cubic FeLaO<sub>3</sub>
functional: LAK
volume: 12.4 Å³/atom
lab value: FeLaO3 (Pnma): volume = 12.10 Å³/atom (50 K, diffraction)